Within r2SCAN+SOC, a Sb dopant on a Si site (Sb_{Si}) in trigonal Co3Si2 (No. 164) (1 out of 12) is found to have a substitution energy E_sub of 2.52 eV.

The (010) surface of MoCS (Cmc21) (10.1 Å film) was studied in r²SCAN (remark: doubtful: it includes the strain energy of another functional's geometry), where its specific surface energy equals -0.48 J m⁻².

A neutral Ge vacancy defect (Vac_{Ge}) (site 10 of 13) in monoclinic ordered Sn0.5Ge6.5C (No. 8) (supercell size: 48 atoms) was studied in GFN1-xTB (tight binding), where its mean density of states in a window of roughly ±0.4 eV centred on EF equals 0.219 states/eV per atom.

Within r2SCAN+SOC, tetragonal RhPt (No. 141) is found to have a mean density of states in a window of roughly ±0.4 eV centred on EF of 1.484 states/eV per atom.

Within BEEF-vdW, a (101)-oriented tetragonal Hf4CuP surface (No. 124) (t_film = 6.0 Å) (remark: doubtful: it includes the strain energy of another functional's geometry) is found to have a specific surface energy of 1.95 J m⁻².

An Ag dopant on a Cu site (Ag_{Cu}) (site 1 of 2) in orthorhombic Hf2Cu3Ga (No. 69) (Ag doping level: 8.33%) was studied in r2SCAN+SOC, where its mean density of states in a window of roughly ±0.4 eV centred on EF equals 0.642 states/eV per atom.

a (010)-oriented orthorhombic CoPSe surface (No. 29) (t_film = 11.1 Å) was studied in DFT-LDA (remark: doubtful: it includes the strain energy of another functional's geometry), where its specific surface energy equals 1.14 J m⁻².

Within HSE, a neutral Ca vacancy in Ca2Pd3Zn (R-3m) (24-atom cell, from the pure elements) (remark: doubtful: it includes the strain energy of another functional's geometry) is found to have an E_form of 1.17 eV.

Within PET-OMat-S (machine-learned potential), ScIn2Ga4AlAs8 (Pm) is found to have a formation enthalpy of -0.35 eV per atom.

Within HSE, a (100)-oriented tetragonal BaCo2Ge2 surface (No. 139) (t_film = 5.9 Å) is found to have a work function of 3.29 eV.

Within HSE03, a (110)-oriented tetragonal Fe5PtPd3Ni surface (No. 99) (t_film = 7.5 Å) is found to have a work function of 4.46 eV.

A Ga dopant on a Fe site (Ga_{Fe}) in trigonal Ba3CaFe2O9 (No. 164) (1 out of 6) was studied in r²SCAN, where its total magnetization of the cell equals 1 μ_B and its highest spin moment of any atom equals 2.368 μ_B.

a (11-20)-oriented trigonal MgCdZnSe3 surface (No. 156) (t_film = 4.2 Å) was studied in TASK, where its ionization energy equals 6.28 eV.

When GdBiO3 (fluorite-type cubic, Fm-3m) is measured, the band gap is 2.25 eV (powder, UV-Vis diffuse reflectance). monoclinic GdBiO3 (No. 8) was studied in M06-2X, where its calculated largest gap near EF equals 6.126 eV, its calculated HOMO-LUMO gap equals 6.126 eV and its highest spin moment of any atom equals 6.854 μ_B.

A neutral Ag vacancy defect (Vac_{Ag}) in orthorhombic RuAg2Zn5 (No. 69) (32-site supercell, all Δμ = 0 relative to the elemental phases) was studied in DFT-LDA (remark: doubtful: it includes the strain energy of another functional's geometry), where its E_form equals 1.34 eV.

The (10-11) surface of Mn2Te3 (P63/mcm) (4.0 Å film) was studied in GGA-PBEsol, where its work function equals 4.78 eV.